| formula | space group | case | functional | remark | result | experiment |
|---|---|---|---|---|---|---|
| Al₅BNP₃As₂ | Pm | - | r²SCAN | - | CBM effective mass 0.37 m0 | - |
| cubic perovskite SrNbO3 | Pm-3m | at 5 GPa | MACE-MPA-0 (machine-learned potential) | - | atomic volume 13.2 Å³/atom | SrNbO3 (Pnma) at ambient pressure: volume = 13.07 Å³/atom (diffraction) |
| GaNiPt₂ | P4/mmm | - | r²SCAN | - | bulk modulus 224 GPa | - |
| Ni₃Pt₄W₂ | C2/m | - | HSE | doubtful: it includes the strain energy of another functional's geometry | ΔEf -0.25 eV/atom | - |
| B2 CaO | - | - | revTPSS | - | calculated Eg^dir 3.172 eV | CaO (Fm-3m): smallest direct gap = 7.08 eV (assigned to Γ though others put the least direct gap at X, at an unstated temperature) |
| ordered Ta₀.₅Nb₀.₅CoAl₂ | P4̄m2 | - | PET-OMat-S (machine-learned potential) | - | elastic tensor component C44 45.89 GPa; isotropic Poisson ratio (VRH) 0.349; longitudinal sound velocity vl (polycrystalline) 5.100 km s⁻¹; S-wave velocity of the polycrystalline material 2.454 km s⁻¹; Debye characteristic temperature from elastic data 335.3 K | - |
| ordered Cd₀.₄Hg₀.₄Zn₀.₂Te | I4̄m2 | - | MACE-MPA-0 (machine-learned potential) | - | frequency of the lowest Γ-point optical mode (negative values denote imaginary frequencies) 24.17 cm-1 | - |
| Ta7Co | Im-3m | - | vdW-DF-C09 | - | bulk modulus 216 GPa | - |
| IrFeYSi₂ | I4̄m2 | +2% biaxial strain in the (001) plane | r2SCAN+rVV10 | - | atomic volume 15.9 Å³/atom | - |
| BiSeI | P2₁/m | +0.5% biaxial strain in the (100) plane | HSE06+D3(BJ) | - | calculated Eg^dir 2.113 eV | BiSeI (Pnma): smallest direct gap = 1.39 eV (film, room-temperature photoluminescence peak) |
| MnSi₂ | Fm3̄m | - | AM05+SOC | - | electronic DOS in a window of about ±0.2 eV centered on the Fermi energy 0.790 states/eV per atom; largest on-site spin moment 1.505 μ_B; magnitude of the largest atomic orbital magnetic moment 0.034 μ_B | - |
| Pd2Pb | P63/mmc | - | GGA-PBEsol | - | atomic volume 17.5 Å³/atom | - |
| AlGa₂Ni₄Lu | R3̄m | - | r²SCAN | - | ΔEf -0.51 eV/atom | - |
| BaCaAg2As2 | P-3m1 | - | HSE | doubtful: it includes the strain energy of another functional's geometry | ΔEf -0.89 eV/atom | - |
| BiOsBa₂O₆ | R3̄ | - | TASK | - | largest on-site spin moment 2.323 μ_B | - |
| C6H6IAs | P21/m | - | HISS | - | calculated E_gap 3.46 eV | - |